DFT results

Within MACE-MPA-0 (machine-learned potential), BaAu2P4 in Fddd, orthorhombic is found to have a volume of 23.6 Å³ per atom. In experiments on it, the volume is 22.54 Å³/atom (293 K, diffraction).
RhPt2Si in C2/m was studied in HSE, where its DOS near E_F (about ±0.2 eV) equals 0.521 states/eV per atom.
Ta5W in Cmmm, orthorhombic was studied in r²SCAN, where its DOS near E_F (about ±0.2 eV) equals 1.063 states/eV per atom, its direction-averaged Drude plasma frequency equals 7.056 eV and its (ρλ)_avg over directions equals 5.875 10⁻¹⁶ Ω m².
Within r²SCAN, ordered MgSn0.5Ge0.5N2 in Pmn2_1, orthorhombic (remark: doubtful) is found to have a hole effective mass (harmonic mean over directions) of 0.746 m_0.
MgPb5SSe5 in P2/m, monoclinic ((001) in-plane biaxial strain of +3%) was studied in GGA-PBEsol, where its E(ε) − E(0) equals 10.58 meV per atom and its direction-averaged in-plane stress σ_ip (positive for tension) equals 2.062 GPa.
Within GGA-PBEsol, Sc2Mn2Ni3Rh in Fmmm is found to have a B_0 of 149 GPa.
Mg6S5Te in Cm was studied in GGA-PBEsol, where its calculated band-gap energy equals 1.68 eV.
Within GGA-PBEsol, RuCuNiAl3 in P3m1, trigonal is found to have a B_0 of 172 GPa.